DFT results

PET-MAD-S 1.6 (machine-learned potential) predicts that AlAs₅BGa₃ in R3m (in the Ga₃AlBP₅ lattice) has a lowest optical phonon frequency at Γ (imaginary shown as negative) of 46.02 cm^-1.

SCAN0 predicts that MgO₆V₂ in C2/m has a calculated energy gap of 5.03 eV.

optB88-vdW gives HgSeTe₃Zn₃ in Pmm2 (shear strain of +1.12% between the [100] and [010] directions) a calculated energy gap of 0.20 eV.

HSE06 predicts that GaN₂Sc in Cm has a mean atomic volume of 12.5 Å^3/atom.

r2SCAN predicts that Ga5PAs4 in I-4m2 (-0.8% biaxial strain in the (001) plane) has a calculated smallest direct gap of 1.248 eV. In experiments on unstrained Ga5PAs4 (alloy, F-43m), the band gap is 1.62 eV (300 K).

r²SCAN+rVV10 predicts that Al₃Co₅ in Im3̄m has a formation energy of -0.40 eV atom⁻¹.

r²SCAN+D4 gives Cs2SeI4 in I4/mmm (+3% biaxial strain in the (001) plane) a static dielectric constant κ of 6.7.

PBEsol gives AgH₆Rb₂Rh in P3̄m1 ((0001)-plane biaxial strain: -4.5%) a calculated smallest direct gap of 2.223 eV.

PET-OMat-S (machine-learned potential) predicts that Al₅As₃N₂ in Imm2 has a lowest optical phonon frequency at Γ (imaginary shown as negative) of 88.97 cm^-1.

vdW-DF3-opt1 gives Ba₂PbSrTe₄ in P2/m a formation energy of -1.45 eV atom⁻¹.

LDA gives Ag₄Se₃ in I4₁/amd a mean density of states in a window of roughly ±0.4 eV centred on E_F of 0.363 states/eV per atom.

PBEsol gives AsCsHNa in P3m1 a directionally averaged hole effective mass (harmonic mean) of 1.339 m_e, a Hill shear modulus of 9.18 GPa, a Hill-averaged Young's modulus of 22.88 GPa, an elastic stiffness coefficient c11 of 35.59 GPa and an elastic stiffness coefficient c12 of 13.43 GPa.

PET-OMat-S (machine-learned potential) predicts that MoO₆TiV₂ in R3 has a mean atomic volume of 11.3 Å^3/atom.

r²SCAN+SOC predicts that Cd4SnTe5 in Immm (on the lattice of Pb4SnTe5) has a mean density of states in a window of roughly ±0.2 eV centred on E_F of 0.202 states/eV per atom.

PBEsol gives CdZnSeTe in R3m a lowest optical phonon frequency at Γ (imaginary shown as negative) of 34.62 cm^-1, a mean phonon thermal conductivity κ_ph at a temperature of 300 K of 3.639 W/m·K, a κ_ph(300 K) perpendicular to the c axis of 3.555 W/m·K, a lattice thermal conductivity in the c direction at 300 K of 3.807 W/m·K and a Tr(κ_L)/3 at 300 K with zero isotopic mass variance of 3.697 W/m·K.

HSE06 predicts that 2H-Se₂V (remark: doubtful: it includes the strain energy of another functional's geometry) has a formation energy of -0.87 eV atom⁻¹.